First-principles data

intermetallic FePtCo14 (Amm2); HISS; DOS within ~0.4 eV of E_F 0.180 states/eV per atom; spin polarization around the Fermi energy 29.13 %; largest atomic spin magnetic moment 3.461 Bohr magnetons
titanium manganese cadmium carbide (Ti2MnCdC) (I4/mmm), at the lattice parameters of Sc2MnCdC; HSE; DOS within ~0.4 eV of E_F 0.460 states/eV per atom; spin polarization around the Fermi energy 19.03 %; largest atomic spin magnetic moment 3.654 Bohr magnetons
TaTi5O12 (C2/m); GGA-PBEsol; DOS within ~0.4 eV of E_F 0.455 states/eV per atom
silver copper tin telluride (AgCuSnTe3) (P21/m), +1.6% [100] uniaxial strain; HSE; DOS within ~0.4 eV of E_F 0.378 states/eV per atom
molybdenum tungsten platinum silicide (MoWPt4Si6) (Pm); OFR2; DOS within ~0.4 eV of E_F 0.215 states/eV per atom
CuPS3 (C2/m), C2/m order with 43% unlike pairs; GGA-PBEsol; DOS within ~0.4 eV of E_F 0.362 states/eV per atom; E_rel (reference: C2/m ordering, 57% unlike pairs) 178 meV per atom
tungsten selenide (W2Se) (C2/m), at the lattice parameters of Nb2Se; r²SCAN; DOS within ~0.4 eV of E_F 0.522 states/eV per atom
GeBi3O7 (C2221), on the lattice of SnBi3O7; GGA-PBEsol (remark: doubtful: the average over energy may be far from the value at the Fermi level itself, and can even change the other way); DOS within ~0.4 eV of E_F 0.322 states/eV per atom
Ge3 Sc2 Se3 Te3 (R3m), under biaxial strain of +3.6% in the (0001) plane; TM; DOS within ~0.4 eV of E_F 0.279 states/eV per atom
niobium ruthenium iridium oxide (Nb2RuIrO8) (Imm2); AM05; DOS within ~0.4 eV of E_F 0.336 states/eV per atom; spin polarization around the Fermi energy -16.90 %; largest atomic spin magnetic moment 0.384 Bohr magnetons
intermetallic CrAu4 (I4/m), collinear up-up-down state; AM05+SOC; DOS within ~0.4 eV of E_F 0.514 states/eV per atom; largest atomic spin magnetic moment 3.506 Bohr magnetons; maximum magnitude of the site-projected orbital moment 0.036 Bohr magnetons; energy relative to the ferromagnetically initialized state -23.68 meV per Cr atom; vs observed: CrAu4 (Au4X structure, I4/m): ordered moment = 3.2 μB (for Cr, literature magnetic measurement)
intermetallic La3Co7Pd2 (R-3m); optB88-vdW; DOS within ~0.4 eV of E_F 1.205 states/eV per atom; spin polarization around the Fermi energy -57.93 %; largest atomic spin magnetic moment 1.246 Bohr magnetons
hafnium vanadium selenide (Hf3VSe8) (R-3m); r2SCAN+D3(BJ) (remark: doubtful); DOS within ~0.4 eV of E_F 0.301 states/eV per atom; largest atomic spin magnetic moment 1.425 Bohr magnetons
HfSi3Se8 (C2/m); TPSS; DOS within ~0.4 eV of E_F 0.206 states/eV per atom
intermetallic Mn3Co2Ni7 (Pmmm), at 8 GPa; GGA-PBEsol; DOS within ~0.4 eV of E_F 1.268 states/eV per atom; spin polarization around the Fermi energy 25.12 %; largest atomic spin magnetic moment 2.680 Bohr magnetons
intermetallic Zr4VMo5Ir2 (Amm2), [100], [001] shear strain component = +3.6%; MS1; DOS within ~0.4 eV of E_F 0.786 states/eV per atom
vanadium tin platinum sulfide (VSnPt2S8) (P3m1); HSE06+D3(BJ); DOS within ~0.4 eV of E_F 0.068 states/eV per atom; spin polarization around the Fermi energy 32.59 %; largest atomic spin magnetic moment 1.233 Bohr magnetons
barium molybdenum nitride (Ba3MoN3) (Cmcm); GGA-PBEsol; DOS within ~0.4 eV of E_F 0.400 states/eV per atom
nickel cobalt silicide (Ni6CoSi7) (P4/mmm); GGA-PBEsol; DOS within ~0.4 eV of E_F 0.390 states/eV per atom
aluminum gallium nitride (Al9Ga3N2) (P-3m1); HSEsol; DOS within ~0.4 eV of E_F 0.284 states/eV per atom
tin silicide (SnSi2) (Pmna), +3% [010] uniaxial strain; LAK; DOS within ~0.4 eV of E_F 0.115 states/eV per atom
intermetallic La2YMn4Sn4 (Immm), at 6 GPa; v2-sregTM (remark: not the ground state); DOS within ~0.4 eV of E_F 0.891 states/eV per atom; spin polarization around the Fermi energy -52.37 %; largest atomic spin magnetic moment 3.549 Bohr magnetons
intermetallic CuRh5Al9 (R3); GGA-PBEsol; DOS within ~0.4 eV of E_F 0.433 states/eV per atom
zirconium vanadium platinum selenide (Zr2V2PtSe10) (P3m1); r2SCAN+rVV10; DOS within ~0.4 eV of E_F 0.387 states/eV per atom; spin polarization around the Fermi energy 66.89 %; largest atomic spin magnetic moment 1.569 Bohr magnetons